ScCu2 (I4/mmm, no. 139), 5 GPa by PET-OMat-S (machine-learned potential) => V/N 14.5 Å³ per atom
ZrGeO4 (P4/nbm, no. 125) by PBEsol => V/N 10.2 Å³ per atom [expt.: ZrGeO4 (I41/a): volume 10.41 Å³/atom (diffraction)]
Zr3GeO8 (Pmmm), +3% uniaxial strain along [010] by PET-MAD-S 1.6+D3(BJ) (machine-learned potential) => V/N 12.2 Å³ per atom [expt.: unstrained Zr3GeO8 (I-42m): volume 10.91 Å³/atom (diffraction)]
CdSiCS (P3m1, no. 156), uniaxial strain ε = -1.5% along [0001] by SevenNet-0 (machine-learned potential) => V/N 15.9 Å³ per atom